Computed values

compound & symmetry & case & experimental value & method & remark & result \\
\hline
Ga$_2$AlNAs$_2$ & Cm, No. 8 & - & - & r2SCAN & - & atomic volume 18 A^3/atom \\
NbSi$_4$C$_5$ & P3m1, No. 156 & - & - & vdW-DF-cx & - & atomic volume 11 A^3/atom \\
V$_3$N & P6$_3$22, No. 182 & - & - & LDA & - & atomic volume 11 A^3/atom \\
BF2 & P21/c & at 1 GPa & - & r2SCAN+D3(BJ) & - & longest F–neighbour distance in the first coordination sphere 1.328 Å; change in cell volume -6.736 % \\
Ti3InO & Pm-3m & - & - & MGGAC & - & net magnetization 0.6 μB/atom \\
BaAuGa2Si & I4mm & - & - & PET-OMat-S (machine-learned potential) & - & lowest optical phonon frequency at Γ (imaginary shown as negative) 79.86 cm-1 \\
ordered InP$_{0.25}$As$_{0.5}$Sb$_{0.25}$ & I-42m, No. 121 & - & - & r2SCAN & - & ΔE$_f$ -0.3 eV atom⁻¹ \\
LiCuGa$_2$O$_4$ & P-6m2, No. 187 & - & - & WC & - & ΔE$_f$ -1.6 eV atom⁻¹ \\
ordered Mg$_{0.5}$Cd$_{0.5}$Cu$_2$O$_3$ & Pmm2, No. 25 & - & - & HSE06 & - & aggregate shear-wave velocity V$_S$ 2.783 km/s; Debye temperature from elastic constants 416.2 K \\
YNiSi$_2$ & R-3m, No. 166 & - & - & HSE12 & - & atomic volume 16 A^3/atom \\
TiMoN & Imma, No. 74 & - & - & SevenNet-l3i5 (machine-learned potential) & doubtful: it relaxed to a cell whose proportions differ from the given one's by over 8% & ΔE$_f$ -0.9 eV atom⁻¹ \\
Zr2TaNb5O12 & P1 & - & - & SevenNet-0 (machine-learned potential) & - & atomic volume 14 A^3/atom \\
Ca2SnO4 & Pbam & +3% biaxial strain in the (001) plane & unstrained Ca2SnO4 (Pbam): band gap 5.05 eV & r2SCAN & - & calculated min. direct gap 3.390 eV \\
L12 VPt$_3$ & - & - & saturation moment per atom 0.025 μB (4.2 K, high-field magnetization to 150 kOe) & r2SCAN & doubtful & net magnetization 0.3 μB/atom \\
Sn4Zn2S3Se3 & P3m1 & - & - & HSE06 & - & electron effective mass m* 0.94 m₀ \\
Cs$_2$LaBiS$_4$ & P2/m, No. 10 & - & - & WC & - & calculated band gap 1.9 eV \\